Computed values

tetragonal AlNbO6Sr2 (P4/mmm) was studied in r2SCAN+rVV10 (remark: doubtful: it includes the strain energy of another functional's geometry), where its ΔEf equals -3.35 eV per atom.

Within GGA-PBEsol, orthorhombic HfLiZr2 (Pmm2) (-1.5% uniaxial strain along [001]) is found to have a unit-cell parameter a of 3.036 angstrom, a unit-cell parameter b of 5.064 angstrom, a c lattice constant of 5.417 angstrom, a ρ of 7.336 g cm⁻³, an average nearest-neighbor distance of 3.035 angstrom and a shortest Li–neighbor distance in the first coordination shell of 3.034 angstrom.

Within GGA-PBE, tetragonal BiIn5Sb4 (I-4m2) is found to have a calculated band gap of 0.00 eV.

tetragonal C2GePb (P-4m2) (+1% uniaxial strain along [110]) was studied in GGA-PBE (remark: without LO-TO splitting), where its highest-frequency Γ mode without LO–TO splitting equals 610 1/cm.

Within GGA-PBE, monoclinic GeMg2N4Si (Pc) (+0.75% uniaxial strain along [010]) is found to have a longest Mg bond length in the first coordination shell of 2.128 angstrom and a mean ε_trans of -0.193 %.

trigonal LiNa3S4 (P-3m1) (+1.2% biaxial strain in the (0001) plane) was studied in DFT-LDA, where its electron band mass equals 0.76 m_0.

tetragonal CaO6Ru2Sr (I-42m) was studied in r2SCAN meta-GGA, where its unit-cell parameter a equals 5.454 angstrom, its c lattice constant equals 7.960 angstrom, its ρ equals 5.972 g cm⁻³, its average nearest-neighbor distance equals 2.083 angstrom, its shortest O–neighbor distance in the first coordination shell equals 1.981 angstrom and its longest O bond length in the first coordination shell equals 1.990 angstrom.

Within GFN1-xTB (tight binding), monoclinic BGa7P8 (Pm) is found to have an incompressibility of 75 GPa.

hexagonal C2HfSi (P6_3mc) was studied in GGA-PBEsol, where its volume per atom equals 13.0 Å³ per atom.

Within GGA-PBE, tetragonal AuCuSi4Ti2 (P-4m2) (at 15 GPa) is found to have an electronic DOS in a window of about ±0.2 eV centered on the Fermi energy of 0.433 states/eV per atom.

hexagonal FScSe3Zn2 (P-6m2) was studied in GGA-PBEsol, where its ΔEf equals -1.32 eV per atom.

ZrTi2SnTe8 (C2/m) (-2.25% uniaxial strain along [010], other dimensions held) was studied in DFT-LDA, where its calculated band gap equals 0.00 eV.

Within GGA-PBE, tetragonal Ba2O6SnTi (P4/mmm) (started as P4/mmm) is found to have a volume per atom of 13.8 Å³ per atom.

Within r2SCAN+D3(BJ), tetragonal BaO2SeSn (P4/mmm) (on the lattice of BaSnO2S) is found to have a N(EF) of 0.056 states/eV per atom.

cubic Co3Fe4Ni (Im-3m) (-1.5% uniaxial strain along [001]) was studied in MACE-MPA-0 (machine-learned potential), where its E_strain equals 1.064 meV per atom and its uniaxial normal stress (compression negative) equals -1.978 GPa.

hexagonal CoPt (P6_3/mmc) was studied in GGA-PBEsol, where its electronic DOS in a window of about ±0.2 eV centered on the Fermi energy equals 1.026 states/eV per atom, its avg. Fermi velocity vF equals 3.596 10⁵ m/s, its spin polarization near the Fermi level equals -64.81 % and its highest spin magnetic moment among all atomic sites equals 1.878 μ_B. Measurements on CoPt (P4/mmm) find an ordered moment of 1.7 μB (powder, for Co, neutron diffraction).

rhombohedral AlN4Sc3 (R-3m) (-1.5% uniaxial strain along [11-20], other dimensions held) was studied in GGA-PBE (remark: doubtful: the gap is so narrow that the bands may be inverted), where its hole effective mass (harmonic mean over directions) equals 0.407 m_0.

Within GFN1-xTB (tight binding), monoclinic C3Si6Sn (Cm) (at 9 GPa) is found to have an electronic DOS in a window of about ±0.2 eV centered on the Fermi energy of 0.343 states/eV per atom.

Within MACE-MPA-0 (machine-learned potential), rhombohedral Al2AsP (R-3m) is found to have a C44 of 49.10 GPa, a Voigt-Reuss-Hill Poisson ratio ν_VRH of 0.300, a longitudinal sound speed in the polycrystalline material of 6.258 km/s, an isotropic aggregate VS of 3.347 km/s and a Debye temperature (elastic) of 431.1 K.

Al4P3As (Amm2) (-1.2% biaxial strain in the (001) plane) was studied in PET-OMat-S (machine-learned potential) (remark: without LO-TO splitting), where its highest-frequency Γ mode without LO–TO splitting equals 424 1/cm.

Within LAK, monoclinic Bi2Mg2O7 (C2/m) is found to have an electron band mass of 0.23 m_0.

w-AlN (on the lattice of GaN) was studied in LAK, where its calculated band gap equals 4.31 eV. In experiments on unstrained AlN (wurtzite, P63mc), the band gap is 6.3 eV (298 K).

tetragonal Cl2CuO2Pb2 (I4/mmm) (on the lattice of Ca2CuO2Cl2) was studied in DFT-LDA, where its electronic DOS in a window of about ±0.2 eV centered on the Fermi energy equals 0.146 states/eV per atom.

Within r2SCAN+D3(BJ)-ATM, Cd3MgZn2O6 (P31m) (-1% uniaxial strain along [11-20]) is found to have a volume per atom of 13.8 Å³ per atom.

tetragonal InN4Sc2Y (I4/mmm) was studied in GGA-PBEsol (remark: doubtful), where its total (electronic + ionic) dielectric constant equals 132.0.

An atomically thin sheet of Bi2Se3 (+2% biaxial strain in its plane) was studied in PET-MAD-S 1.6 (machine-learned potential), where its lowest optical phonon frequency at Γ (imaginary shown as negative) equals 33.09 1/cm.

rhombohedral CdHgS2 (R-3m) was studied in AM05, where its ΔEf equals -0.19 eV per atom.

A-type O3Y2 was studied in rSCAN, where its calculated band gap equals 4.70 eV. Measurements on O3Y2 (Ia-3) find a band gap of 5.6 eV (approximate).

Within GGA-PBEsol, monoclinic AsSSbTe2 (Cm) is found to have a volume per atom of 27.0 Å³ per atom.

orthorhombic AsB3InN3 (Pmm2) was studied in LAK, where its electronic DOS in a window of about ±0.2 eV centered on the Fermi energy equals 0.158 states/eV per atom.

Within GGA-PBEsol, trigonal MgO2Zn (P3m1) (at 2.5 GPa) is found to have a unit-cell parameter a of 3.251 angstrom, a c lattice constant of 5.089 angstrom, a ρ of 4.339 g cm⁻³, an average nearest-neighbor distance of 1.962 angstrom, a shortest Zn–neighbor distance in the first coordination shell of 1.971 angstrom and a longest Zn bond length in the first coordination shell of 1.971 angstrom.

hexagonal C2SiTa (P6_3mc) (at 9 GPa) was studied in GGA-PBE, where its volume change equals -4.095 %.